Crystal  Symmetry  System  observed  Method  Remark  Result
triclinic C19H16N2O2  P-1, No. 2  -  -  r2SCAN+rVV10  -  m*_DOS (electrons) 11 mₑ; effective density of states in the conduction band at 300 K 8.6e+20 cm^-3; splitting between the lowest and second-lowest conduction bands 0.03 eV; hole mass 28 mₑ; m*_DOS,h 13 mₑ; effective valence band density of states (300 K) 1.2e+21 cm^-3
LaGa2  P6/mmm  -  -  r²SCAN  metallic, and in good metals electrons carry most of the heat  κ_el at 300 K from the Wiedemann–Franz relation 14 W/(m K); ratio of bulk to shear moduli (K/G) 1.26; longitudinal sound velocity v_L 4.83 km s⁻¹; transverse wave speed c_T 2.99 km s⁻¹; mean acoustic wave velocity 3.30 km s⁻¹; characteristic Debye temperature Θ 341 K; κ_L,min 0.72 W/(m K)
monoclinic La4PtAu intermetallic  P21/m, No. 11  -  -  r²SCAN  -  G-modulus 16.7 GPa; tensile modulus 43.8 GPa; Poisson ratio 0.31; density 8.31 g cm⁻³; inverse volume compressibility 37.2 GPa; universal anisotropy index A^U 1.4
RbK2ScV2O8  P-3m1  -  -  r2SCAN + SOC  -  valence-band spin-splitting energy 0.00 meV; valence-band spin-splitting strength α_v 0.00 eV Å; spin splitting of the conduction band 0.00 meV; coefficient α of the linear-in-k spin splitting in the conduction band 0.00 eV Å
tetragonal Hg4 S2 Se1 Te1  I-42m, No. 121  -  -  r2SCAN+rVV10  -  Te-site V_zz 4.61 ×10²¹ V/m²; tellurium electric field gradient (EFG) asymmetry parameter 0.00; Se-site V_zz 7.49 ×10²¹ V/m²; selenium electric field gradient (EFG) asymmetry parameter 0.00; S-site V_zz -2.52 ×10²¹ V/m²; sulfur electric field gradient (EFG) asymmetry parameter 0.00
cubic potassium barium rhodium hydride (KBaRhH6)  F-43m, No. 216  -  -  r2SCAN shifted to the HSE06 gap  -  static refractive index n(0) 1.88; high-frequency relative permittivity 3.54; n at 589 nm 1.93; constringence 24; photon energy at which the direct absorption coefficient reaches 1 μm⁻¹ 4.48 eV; theoretical offset of the absorption onset above the band gap 0.15 eV
C16H8Ag2F6N2O4  C2/c  -  -  r2SCAN+rVV10  -  first-neighbor distance r(C–H) 1.08 angstrom; first-neighbor distance r(C–O) 1.24 angstrom; first-neighbor distance r(C–F) 1.33 angstrom; first-neighbor distance r(C–N) 1.34 angstrom; first-neighbor distance r(Ag–N) 2.22 angstrom
tetragonal tantalum niobium boride (Ta2NbB2)  P4/mbm, No. 127  -  -  r²SCAN  -  unscreened free-electron (Drude) plasma energy 4.77 eV; minimum Drude plasma frequency over polarization directions 4.37 eV; first (lowest) plasmon energy 22.93 eV; solar absorptivity of the opaque material 43 %; light transmittance τ_v of a 10 nm layer 21 %; hyperbolic window width 0.00 eV
monoclinic As1 La3 O1 P1  P21/m, No. 11  -  -  r2SCAN+rVV10  -  ΔE_f -2.23 eV per atom
orthorhombic magnesium zinc chromium nitride (MgZn2CrN4)  Pmn21, No. 31  -  -  r2SCAN shifted to the HSE06 gap  -  n_a(589 nm) 2.96; index of refraction for b-polarized light (589 nm) 3.15; n_c(589 nm) 3.16
orthorhombic Cs1 Gd1 Se2 Te1 Zn1  Cmcm, No. 63  155Gd Mössbauer spectrum  -  r2SCAN+rVV10  -  Gd IS (vs. SmPd3 source) 0.53 mm/s; quadrupole coupling eQV_zz at the Gd site 4.34 mm/s; Gd-site V_zz 9.87 ×10²¹ V/m²; gadolinium electric field gradient (EFG) asymmetry parameter 0.43
TiIr  Pm-3m  -  TiIr (P4/mmm): volume = 15.21 Å³/atom (diffraction)  r²SCAN  -  volume per atom 15.0 A^3/atom
hexagonal lanthanum platinum phosphide (LaPtP)  P-6m2, No. 187  -  -  r²SCAN  -  mean Bader atomic volume of lanthanum 20.4 Å^3; mean Bader atomic volume of platinum 23.4 Å^3; mean Bader atomic volume of phosphorus 19.9 Å^3
La6Pt13In4  Im-3m  -  -  r²SCAN  -  La 5d orbital occupancy per atom 2.1; barycentre of the filled part of the La 5d band referenced to the Fermi energy -3.21 eV; La 4f orbital occupancy per atom 0.2; barycentre of the filled part of the La 4f band referenced to the Fermi energy -2.86 eV; Pt 5d orbital occupancy per atom 9.0; barycentre of the filled part of the Pt 5d band referenced to the Fermi energy -3.50 eV
tetragonal Al1 Ga1 Mn2 Rh2 Ti2  P-4m2, No. 115  -  -  r²SCAN  -  average QTAIM charge of Ti 1.32 e; average QTAIM charge of Mn 0.06 e; average QTAIM charge of Rh -1.92 e; average QTAIM charge of Ga -0.17 e; average QTAIM charge of Al 1.25 e
monoclinic Bi3 La6 Se2 Te1  C2/m, No. 12  -  -  r2SCAN+rVV10  -  density of states at the Fermi level 0.44 per eV per atom